titanium platinum silicide (TiPtSi2) [Pmn21, no. 31], +3% isotropic strain within the (001) plane by PBE -> DOS within ~0.2 eV of EF 0.399 states/eV per atom, strain energy 20.12 meV/atom, average in-plane normal stress (+ tensile, − compressive) 6.573 GPa
tungsten molybdenum nitride (W4MoN5) [P-6m2, no. 187] by LAK -> DOS within ~0.2 eV of EF 0.529 states/eV per atom
BaMn2As2 [I4/mmm], +3% biaxial strain in the (110) plane by LDA -> DOS within ~0.2 eV of EF 0.345 states/eV per atom, highest spin moment of any atom 2.971 μ_B [measured: unstrained BaMn2As2 (ThCr2Si2 type, I4/mmm): ordered moment 3.9 μB (for Mn)]
Co2HgCd [Fm-3m] by PBEsol (remark: not the ground state) -> DOS within ~0.2 eV of EF 2.094 states/eV per atom, mean Fermi speed 1.359 10⁵ m/s, highest spin moment of any atom 1.113 μ_B